At the r2SCAN level, Cu1 Rb1 Te3 Zr1 in Cmcm shows a magnetization M of 0.0 μB per atom.
According to r2SCAN, Ca1 Li1 O4 V1 in Ima2 has a theoretical density of 3.16 g/cm^3, a signed distance to the hull of all other phases (positive above) of 40 meV per atom and a cohesive energy E_c of 5.67 eV per atom.
At the r2SCAN level, Cd1 F6 Te1 in R-3 shows a ΔE_f of -2.2 eV per atom.
According to r2SCAN+U, Ba1 Bi2 Ni1 O6 in P2_1 has a magnetization M of 0.0 μB per atom.
According to PBE, vacancy-ordered double perovskite Cs2PdI6 has a theoretical density of 4.69 g/cm^3, a signed distance to the hull of all other phases (positive above) of 10 meV per atom and a cohesive energy E_c of 2.25 eV per atom.
According to r2SCAN, Li2MgGa in F-43m has a V/N of 17 Å3/atom.
According to r2SCANh, Sr2YTaO6 in I4/m has a calculated smallest valence-to-conduction band separation at the same k-point of 5.35 eV, a theoretical density of 6.40 g/cm^3 and a signed distance to the hull of all other phases (positive above) of 15 meV per atom. In experiments on Sr2YTaO6 (P21/c), the optical gap is 4.7 eV (at room temperature, from the onset of optical absorption).
According to r2SCAN, Al2 Os1 in P6_222 has a magnetization M of 0.0 μB per atom.
According to r2SCAN+rVV10, Bi7 F5 O6 S2 in Cm has a ΔE_f of -1.7 eV per atom.
At the r2SCAN+rVV10 level, Cs2 I4 Te1 in P4/mmm shows a V/N of 51 Å3/atom.
According to PBE, Ir1 Si2 in Fm-3m has a theoretical density of 8.81 g/cm^3, a cohesive energy E_c of 5.99 eV per atom and a density of states at the Fermi level of 0.37 per eV per atom.
At the the learned potential PET-MAD, at its own relaxed structure and not DFT's level, BaCuRhS3 in Cmcm shows a volume V after geometry optimisation with a machine-learned force field of 19.66 Å3/atom, a formation energy from a machine learning potential at its own optimized geometries of -1.057 eV per atom and a ΔE_MLIP vs. competing phases (all phases MLIP-relaxed) of 93 meV per atom.
At the r2SCAN level, VTcB2 in Pmc21 shows a theoretical density of 7.54 g/cm^3, a signed distance to the hull of all other phases (positive above) of 10 meV per atom, a cohesive energy E_c of 6.49 eV per atom and a density of states at the Fermi level of 0.58 per eV per atom.
According to r2SCAN, B1 C1 V3 in Cmcm has a magnetization M of 0.0 μB per atom.
At the DD-RSH-CAM with spin-orbit coupling level, In1 Mg3 Na1 S5 in C2/m shows a calculated difference between the lowest direct and fundamental band gaps (E_dir − E_g) in DD-RSH-CAM of 0.00 eV.
At the r2SCAN level, Ba3 Mn3 O7 in C2/c shows a spin polarisation of the current along its most favourable direction of 0.0 %, a maximum altermagnetic splitting ΔE_max of 0.00 eV, a mean altermagnetic band splitting of 0.000 eV and an energy by which the lowest altermagnetic ordering is favored over its best non-AM competitor of -1.1 meV per magnetic atom.
At the r2SCAN+U level, Cl6 Ni1 Zr1 in R-3 shows a bulk modulus K of 30 GPa.
According to HSE06, Li2 Mg1 Si1 in P-43m has a V/N of 16 Å3/atom.
At the PBE level, NaBiS2 (sodium bismuth sulfide) in R-3m shows a magnetization M of 0.0 μB per atom.
According to PBEsol+DMFT at 600 K, paramagnetic, Mn2O3 (dimanganese trioxide) in Cc (double counting: following, kelvin: 600) has a DMFT band gap in the paramagnetic phase of 1.1 eV, a maximum persistent local magnetic moment along one axis in the paramagnetic state (DMFT) of 3.9 Bohr magnetons and a largest instantaneous local magnetic moment along one axis from DMFT of 3.98 Bohr magnetons. In experiments on Mn2O3 (ζ, perovskite, P-1), the band gap is 0.45 eV (direct).
At the r2SCAN+rVV10 level, Cs2 Hg3 Te4 in Pbcn shows a magnetization M of 0.0 μB per atom.
At the r2SCAN+U level, Mn4O3F4 in Fdd2 shows a ΔE_f of -2.4 eV per atom.
According to r2SCAN, Al2 Ba1 Si2 in P-3m1 has a rigidity modulus of 39 GPa and a Young's modulus (Y) of 96 GPa.
At the r2SCAN level, CoN in F-43m shows a theoretical density of 6.30 g/cm^3, a cohesive energy E_c of 4.65 eV per atom and a density of states at the Fermi level of 0.471 per eV per atom.
At the GW (G0W0@HSE06) level, As2 Li4 Sr1 in R-3m (start: HSE06) shows a calculated band-gap energy of 2.1 eV.
According to r2SCAN, La1 Na1 Pb1 in Pnma has a magnetization M of 0.0 μB per atom.
At the r2SCAN level, Ni5Be4P in C2/m shows a V/N of 9 Å3/atom.
According to PBE, Co2 La1 Zn3 in P6/mmm has a ΔE_f of -0.2 eV per atom.
At the PBEsol level, Mn1 Tc1 Ti2 in Fm-3m shows a magnetization M of 0.0 μB per atom.
According to r2SCAN+U, LiFe2TaO6 in Fdd2 has a theoretical density of 6.05 g/cm^3 and a signed distance to the hull of all other phases (positive above) of 111 meV per atom.
According to r2SCAN+U+rVV10 fit to orders, Ag1 Cl3 Mn1 in Pm-3m has a magnon bandwidth from energy mapping of 25 meV, a Curie–Weiss temperature Θ_CW from exchange parameters fitted to magnetic orderings of -299 K and a spin-wave velocity (total-energy mapping) of 10.6 km s⁻¹.
At the PBEsol, harmonic level, BaMg2Sb2 in I4/mmm (element: Ba) shows a PBEsol frequency of the lowest zone-center optical mode (imaginary given as negative) of 56 cm⁻¹, an ω_max(Γ) (PBEsol, no NAC) of 261 cm⁻¹, a lowest phonon frequency at cell-doubling q-points (PBEsol, negative if imaginary) of 28 cm⁻¹, a most negative imaginary-mode wavenumber calculated with the PBEsol functional (0 if none) of 0 cm⁻¹, a maximum phonon frequency (PBEsol) of 298 cm⁻¹ and an average phonon frequency (PBEsol) of 135 cm⁻¹.